First-principles data

Calculations on LiHTa2O6 (R3) with DFT-r2SCAN (remark: doubtful) yield an effective mass of electrons of 1.43 m_e.

With DFT-PBEsol, we obtain for monoclinic HfNb2MoN4 (P2/m) (+1% isotropic strain within the (001) plane) a longest Nb bond length in the first coordination shell of 2.233 Å and an out-of-plane strain normal to (001) of -0.452 %.

With AM05, we obtain for hexagonal BaPt5 (P6/mmm) a density of electronic states g(E) within roughly 0.2 eV on either side of the Fermi level of 0.625 states/eV per atom.

Calculations on orthorhombic WTiO4 (Cmmm) with DFT-PBE yield a heat of formation of -2.42 eV per atom.

With SevenNet-l3i5 (machine-learned potential), we obtain for rhombohedral Ru2CoNiSi8 (R3m) (remark: without LO-TO splitting) a highest-frequency Γ mode without LO–TO splitting of 416 cm^-1.

Calculations on tetragonal FeCu (P4/mmm) with PET-OMat-S (machine-learned potential) yield a mean atomic volume of 11.8 A^3/atom.

Calculations on a freestanding sheet of ordered Hf0.5Zr0.5SSe (biaxial strain ε∥ = +2%) with DFT-PBE yield an energy difference ΔE with respect to the unstrained lattice of 8.436 meV per atom and an avg. in-plane σ2D (tension > 0) of 1.618 N/m.

Calculations on rhombohedral HfZr4CN4 (R-3m) with DFT (LDA) yield a heat of formation of -1.96 eV per atom.

With DFT-PBEsol, we obtain for hexagonal K5AgS3 (P-62m) (-1.5% isotropic strain within the (0001) plane) (remark: doubtful) a relative permittivity εr (electronic contribution, averaged over directions) of 4.012 and a n∞ (orientational average) of 2.003.

With MACE-MPA-0 (machine-learned potential), we obtain for cubic Sb (Im-3m) a mean atomic volume of 26.8 A^3/atom. In experiments on Sb (R-3m), the volume is 30.21 Å³/atom (299 K, diffraction).

With DFT-PBEsol, we obtain for monoclinic ordered Si0.5Ge0.5 (Cm) a calculated energy band gap of 0.42 eV. When Si0.5Ge0.5 (alloy, amorphous) is measured, the optical gap is 1.45 eV (film, hydrogenated a-Si,Ge:H, about 50 at.% Ge, glow discharge, Tauc plot).

Calculations on monoclinic ordered Sn0.25Ge0.125Si0.625 (Pm) with GFN1-xTB (tight binding) yield a lowest zone-centre optic mode frequency (negative when imaginary) of 26.23 cm^-1.